SevenNet-l3i5 (machine-learned potential) predicts that MgCdZn2O4 [Amm2, #38] (remark: without LO-TO splitting) has a highest optical phonon frequency at Γ of 551 1/cm. rev-vdW-DF2 gives a free-standing 2D crystal of α-GeSe [Pnma, #62] (2 monolayers) a computed energy band gap of 1.00 eV. In experiments on GeSe (Pnma), the band gap is 1.26 eV (nanostructure, 4 layers, diffuse reflectance). PBEsol gives the neutral Zn vacancy (site 1 of 6) in Zn3S2Se [Cm, #8] (cell size N_atoms = 36) an average displacement of first-nearest-neighbor atoms away from the defect site of -0.083 Å and a greatest distance moved by any host atom of 0.212 Å. r2SCAN gives a P substitutional on S (site 2 of 4) in BeZn3S4 [P3m1, #156] (1 out of 16) a substitution energy of 2.97 eV.